Calculated properties

tetragonal ScTa in No. 123 / PBEsol / cell volume per atom 19 Å^3/atom
monoclinic AuBi₂PdSn₆ in No. 3, -2.4% isotropic strain within the (100) plane / PET-MAD-S 1.6 (machine-learned potential) / cell volume per atom 26 Å^3/atom
tetragonal AgBr₂K in No. 123 / HSE06@PBE / theoretical minimum direct energy gap 1.853 eV
TiBr2, sheet, -1.2% uniaxial strain along a shortest lattice vector / PBEsol / ionization potential 4.4 eV
orthorhombic Se in No. 51, -1.5% isotropic strain within the (001) plane / r2SCAN+D4 / DOS near EF (about ±0.2 eV) 0.396 states/eV per atom / mean magnitude of the group velocity on the Fermi surface 10.92 10⁵ m/s
tetragonal BaO₂SeZr in No. 123, P = 2.5 GPa / PBEsol / cell volume per atom 19 Å^3/atom
rhombohedral BiSbSeTe₂ in No. 160 / GW (G0W0 from PBE) (remark: doubtful: the gap is so narrow that the bands may be crossed or inverted) / theoretical bandgap energy 0.1 eV
Na2LiF3 in P-3m1, +2% biaxial strain in the (0001) plane, other dimensions held / PBEsol+D3(BJ) / lowest zone-center optical phonon frequency (negative if imaginary) 149.0 cm⁻¹
cubic AlGaO₈Ru₄ in No. 216 / PBEsol / DOS near EF (about ±0.4 eV) 0.565 states/eV per atom / spin polarization around the Fermi energy -35.77 % / maximum atom-resolved spin moment 0.507 Bohr magnetons
monoclinic NbO₈Sc₂Ta in No. 3, shear strain of +2.25% between the [010] and [100] directions / r2SCAN / electron effective mass 2.06 m₀
β-GaS in No. 194, +2% biaxial strain parallel to (0001), zero out-of-plane strain / PBE+D3(BJ) (remark: without LO-TO splitting) / top zone-centre optical mode 354 cm⁻¹ [expt.: unstrained GaS (hexagonal layered, P63/mmc): highest zone-centre phonon 360 cm⁻¹ (300 K, Raman spectroscopy)]
zincblende HfN / TPSS (remark: doubtful) / mean magnitude of the group velocity on the Fermi surface 7.524 10⁵ m/s
rhombohedral H₃InMn in No. 160 / PBE / magnetic moment 0.2 μB/atom
trigonal CGe₆Sn in No. 156, +2% [0001] uniaxial strain / PET-MAD-S 1.6 (machine-learned potential) / strain energy 4.107 meV per atom / σ (uniaxial, tension positive) 3.030 GPa
rhombohedral LaO₃V in No. 167 / PBEsol / magnetic moment 0.4 μB/atom
orthorhombic As₃N₅ in No. 44, +1.2% isotropic strain within the (100) plane / PBEsol+D3(BJ) / hole effective mass mh* harmonically averaged over directions 1.340 m₀
Sn2CGe in P-4m2 / PBE / lowest zone-center optical phonon frequency (negative if imaginary) 70.17 cm⁻¹
Cs2CuInBr6 in I4/mmm, +1.5% biaxial strain in the (110) plane / PBE / hole effective mass mh* harmonically averaged over directions 0.981 m₀ / strain energy 1.147 meV per atom / average in-plane stress (tensile positive) 0.387 GPa
rhombohedral BiLi₂NbO₆ in No. 148 / SCAN / theoretical bandgap energy 1.6 eV
Föppl-structure LiO, +1% uniaxial deformation along [112̄0], cell otherwise fixed / r2SCAN (remark: doubtful) / hole effective mass mh* harmonically averaged over directions 2.754 m₀
TiSiO4 in Cmmm, -1% biaxial strain in the (001) plane / PBE / theoretical minimum direct energy gap 1.061 eV
Co4HfZrSi4 in C2/m, +1.5% uniaxial strain along [001], other dimensions held / PBE / theoretical bandgap energy 0.0 eV
hexagonal AlC₂Nb in No. 186 / PBEsol / D_calc 4.647 g cm⁻³ / ⟨dNN⟩ 2.023 angstrom / a 3.442 angstrom / unit-cell edge length c 10.03 angstrom / average distance from the Nb site to its 4 nearest neighbors 2.038 angstrom
monoclinic GeO₆Si₂ in No. 5, -1.2% isotropic strain within the (001) plane / PBEsol / cell volume per atom 13 Å^3/atom
ZrTa3Si4 in Pmmm / r2SCAN / E_form -0.3 eV atom⁻¹
monoclinic Hf₂O₈TiW in No. 12 / PBE / cell volume per atom 12 Å^3/atom
monoclinic AgCuNi₄Sb₂ in No. 6 / PET-OMat-S (machine-learned potential) / Hill shear modulus 30.58 GPa / isotropic Young's modulus in the Voigt–Reuss–Hill (VRH) scheme 84.59 GPa
orthorhombic Au₂GdSn₄ in No. 62 / PBE+U / E_form -0.3 eV atom⁻¹
ZrIn3N4 in Pm-3m / PBEsol / bulk elastic modulus 183 GPa
Cd6S3Se2Te in Cm / PET-OMat-S (machine-learned potential) (remark: without LO-TO splitting) / top zone-centre optical mode 268 cm⁻¹
orthorhombic Al₉NiTaTi in No. 42 / PBEsol / cell volume per atom 15 Å^3/atom
trigonal FePb₂Se₂Te in No. 156 / PBE / magnetic moment 0.6 μB/atom